Simulation summary

orthorhombic Li$_{3}$InTe$_{3}$ (Cmc2$_{1}$) by DFT-HSE06 -> calculated smallest valence-to-conduction band separation at the same k-point 2.55 eV, bandgap calculated with spin–orbit coupling (SOC) 2.05 eV
rhombohedral NaTlO$_{2}$ (R$\bar{3}$m) by DFT-HSE06 -> calculated smallest valence-to-conduction band separation at the same k-point 1.96 eV, bandgap calculated with spin–orbit coupling (SOC) 1.83 eV, theoretical density 8.04 g/cm³, E$_{hull}$ (compound itself excluded from the hull) -129 meV atom⁻¹
Si4B2O11 (C2/m) by DFT-HSE06 -> calculated smallest valence-to-conduction band separation at the same k-point 7.43 eV
orthorhombic K$_{2}$GeSi$_{10}$ (Ama2) by DFT-HSE06 -> calculated smallest valence-to-conduction band separation at the same k-point 0.06 eV, theoretical density 2.60 g/cm³, E$_{hull}$ (compound itself excluded from the hull) 73 meV atom⁻¹
tetragonal Be$_{4}$GeN$_{4}$ (P4$_{2}$/nmc) by DFT-HSE06 -> calculated smallest valence-to-conduction band separation at the same k-point 4.33 eV, bandgap calculated with spin–orbit coupling (SOC) 4.33 eV
tetragonal FeCr$_{3}$N$_{4}$ (P4/mmm) by DFT-HSE06 -> calculated smallest valence-to-conduction band separation at the same k-point 1.57 eV
LaRe3O12 (P63/m) by r²SCAN+rVV10 -> calculated smallest valence-to-conduction band separation at the same k-point 4.62 eV
rhombohedral UB$_{6}$O$_{12}$ (R$\bar{3}$) by DFT-HSE06 -> calculated smallest valence-to-conduction band separation at the same k-point 4.09 eV, bandgap calculated with spin–orbit coupling (SOC) 3.84 eV
Rb4Sn2Te7 (C2/c) by DFT-HSE06 -> calculated smallest valence-to-conduction band separation at the same k-point 1.84 eV
trigonal Si$_{3}$PH (P3m1) by DFT-HSE06 -> calculated smallest valence-to-conduction band separation at the same k-point 2.26 eV
Li2HfN2 (P-3m1) by DFT-HSE06 -> calculated smallest valence-to-conduction band separation at the same k-point 3.86 eV, bandgap calculated with spin–orbit coupling (SOC) 2.89 eV
triclinic RbCu$_{9}$HgMnSb$_{4}$S$_{13}$ (P1) by DFT-HSE06 -> calculated smallest valence-to-conduction band separation at the same k-point 2.14 eV, theoretical density 4.84 g/cm³
tetragonal CdZn$_{2}$SiAs$_{2}$S$_{2}$ (P$\bar{4}$m2) by DFT-r2SCAN -> calculated smallest valence-to-conduction band separation at the same k-point 0.85 eV
orthorhombic ZnGa$_{2}$GeN$_{4}$ (Pmn2$_{1}$) by DFT-HSE06 -> calculated smallest valence-to-conduction band separation at the same k-point 3.24 eV, bandgap calculated with spin–orbit coupling (SOC) 3.24 eV, theoretical density 6.09 g/cm³, E$_{hull}$ (compound itself excluded from the hull) -1 meV atom⁻¹ [experiment: ZnGa2GeN4 (alloy, P63mc): band gap = 3.02 eV]
monoclinic ordered Zr$_{0.5}$Ti$_{0.5}$O$_{2}$ (P2/c) by DFT-HSE06 -> calculated smallest valence-to-conduction band separation at the same k-point 4.43 eV [experiment: Zr0.5Ti0.5O2 (alloy, Pbcn): band gap = 3.65 eV (diffuse reflectance at room temperature)]
tetragonal CdBe$_{3}$Se$_{4}$ (I$\bar{4}$2m) by DFT-HSE06 -> calculated smallest valence-to-conduction band separation at the same k-point 3.53 eV